Simulation summary

Calculations on Be₃SiB₂ [P4₂/nmc, tetragonal] with HSE06 hybrid DFT yield a calculated band gap Eg of 0.35 eV.
With HSE06 hybrid DFT, we obtain for alpha-B [R-3m, rhombohedral] a calculated band gap Eg of 2.10 eV. When B (β, R-3m) is measured, the band gap is 1.5 eV (300 K).
With HSE06 hybrid DFT, we obtain for GeReO₄ [P2₁/c, monoclinic] a calculated band gap Eg of 2.01 eV.
Calculations on Mg₃TiPd₂ [Fd-3m, cubic] with r2SCAN meta-GGA yield a calculated band gap Eg of 0.00 eV.
With r2SCAN+rVV10, we obtain for MgSiF₆ [R-3, rhombohedral] a calculated band gap Eg of 9.07 eV.
Calculations on Au₂ZrOSe₄ [P6₃/mmc, hexagonal] with r2SCAN+rVV10 yield a calculated band gap Eg of 0.00 eV.
With r2SCAN meta-GGA, we obtain for Mo₂CoNiPt₃ [C2/m, monoclinic] (spin-paired calculation) a calculated band gap Eg of 0.00 eV.
With r2SCAN meta-GGA, we obtain for Sr2HfZn [P4/nmm] a calculated band gap Eg of 0.00 eV.
Calculations on Tl₇InO₁₂ [R-3, rhombohedral] with HSE06 hybrid DFT yield a calculated band gap Eg of 0.48 eV.
With HSE06 hybrid DFT, we obtain for SnNb2Se4 [P-3m1] a calculated band gap Eg of 0.00 eV.
Calculations on MgSO3·5H2O [P-1] with HSE06 hybrid DFT yield a calculated band gap Eg of 6.54 eV.
Calculations on KBa₅Hf₄OsReO₁₈ [P2/m, monoclinic] with HSE06 hybrid DFT yield a calculated band gap Eg of 0.73 eV.
Calculations on KSr₂RuTc₂O₉ [I4/mmm, tetragonal] with HSE06 hybrid DFT yield a calculated band gap Eg of 1.00 eV.
Calculations on Zr2Fe [I4/mcm] (no spin) with r2SCAN meta-GGA yield a calculated band gap Eg of 0.00 eV. As measured, Zr2Fe (I4/mcm) has a band gap of 0 eV (a metal, no gap).
With GGA-PBEsol, we obtain for TiCrMnC [P4/nmm, tetragonal] a calculated band gap Eg of 0.00 eV.
With HSE06 hybrid DFT, we obtain for Zn3SnGe2Sb2Te2 [I-4m2] a calculated band gap Eg of 0.17 eV.